DFT results

ErAuCu4 [F-43m] by OFR2 -> density of states within about 0.4 eV of the Fermi energy 1.153 states/eV per atom, spin polarization near the Fermi level -56.12 %, highest spin moment of any atom 2.604 Bohr magnetons
Ta5Mn4Rh [P4/mmm] by GGA-PBEsol (remark: without LO-TO splitting) -> highest optical phonon frequency at Γ 287 1/cm
La$_{4}$Al$_{3}$O$_{10}$ [I4/mmm] by LDA (remark: doubtful: it includes the strain energy of another functional's geometry) -> ΔE$_{f}$ -3.69 eV atom⁻¹
LaNiGa [P63/mmc] by HSE06 -> density of states within about 0.2 eV of the Fermi energy 0.753 states/eV per atom
ZrIrGa5 [P4/mmm], Ta substituting for Zr, 1 in 4 by GGA-PBEsol -> density of states within about 0.4 eV of the Fermi energy 0.404 states/eV per atom
Co$_{2}$Fe (101) surface [I4/mcm], slab thickness = 3.4 Å by GGA-PBEsol -> surface formation energy 2.21 J/m2
GaS [R$\bar{3}$m], lithium substitutional on sulfur, on 1 of 14 sublattice sites by LDA (remark: doubtful: the moment doesn't fit the electron count, so bands are partly filled on this k-mesh) -> total spin magnetic moment of the cell 0.615 Bohr magnetons, highest spin moment of any atom 0.044 Bohr magnetons
Zr$_{6}$N$_{6}$Te$_{2}$S [P$\bar{3}$1m] by r²SCAN -> calculated density 6.309 g cm⁻³, mean NN distance 2.324 angstrom, a-axis length 6.371 angstrom, cell length c 6.878 angstrom, mean bond length at the Te site for 18-fold coordination 3.346 angstrom, mean bond length at the S site for 18-fold coordination 3.336 angstrom
Ca$_{5}$AuZn$_{4}$ [P4/mmm], strontium substitutional on calcium (site 2 of 3), x_Sr = 20% by HLE17 -> density of states within about 0.4 eV of the Fermi energy 0.742 states/eV per atom
Y3ZnGa3Ge2 [P-62m], (10-10) surface, 12.2 Å film by r2SCAN+SOC -> density of states within about 0.2 eV of the Fermi energy 0.342 states/eV per atom
CrIr5 [P4/mmm], (110) surface, 7.6 Å film by EV93 -> magnetization M 0.24 μB per atom
Zn$_{2}$SiO$_{4}$ [I$\bar{4}$2m] by MACE-MPA-0 (machine-learned potential) -> V/N 12.9 A^3/atom; vs measured: Zn2SiO4 (R-3): volume = 12.42 Å³/atom (diffraction)
stannite-type Ag$_{2}$ZnSnS$_{4}$, mercury substitutional on silver, on 1 of 8 sublattice sites by LAK (remark: doubtful: it includes the strain energy of another functional's geometry) -> energy of substitution 1.60 eV
Ga6AlAs4Sb3 [Cm], neutral Ga-on-As antisite (site 1 of 4), 42-atom cell, from the pure elements by GGA-PBEsol -> formation energy E$_{f}$ 1.62 eV
Ag$_{2}$CuSnTe$_{4}$ (100) surface [I$\bar{4}$2m], slab thickness = 6.1 Å by LDA (remark: doubtful: it includes the strain energy of another functional's geometry) -> surface formation energy 0.57 J/m2
CsRu$_{2}$As$_{2}$ [I4/mmm] by r²SCAN -> V/N 24.4 A^3/atom
Co$_{3}$Al (11$\bar{2}$0) surface [P$\bar{6}$m2], slab thickness = 5.1 Å by WC -> magnetization M 1.08 μB per atom
FeSi$_{2}$ (110) surface [Fm$\bar{3}$m], slab thickness = 3.8 Å by GGA-PBEsol -> density of states within about 0.2 eV of the Fermi energy 0.510 states/eV per atom
Ir$_{8}$Cu (100) surface [I4/mmm], slab thickness = 12.1 Å by GGA-PBEsol -> E$_{vac}$ − E$_{F}$ 5.04 eV
Cs2HgSnTe4 [I-42m] by HISS -> electron band mass 0.35 m0
Al$_{2}$BP$_{2}$As (11$\bar{2}$0) surface [P3m1], slab thickness = 9.2 Å by r²SCAN -> EA 4.51 eV
Ti$_{4}$MnIr [P4/mmm] by HSE03 -> density of states within about 0.2 eV of the Fermi energy 0.788 states/eV per atom, spin polarization near the Fermi level -2.67 %, highest spin moment of any atom 0.062 Bohr magnetons
ZrPtSe$_{4}$ [C2/m] by r2SCAN+D3(BJ) -> calculated energy gap 0.58 eV
Pt$_{2}$PdSi$_{4}$ [R$\bar{3}$m] by r2SCAN+SOC (remark: doubtful: it includes the strain energy of another functional's geometry) -> ΔE$_{f}$ -0.47 eV atom⁻¹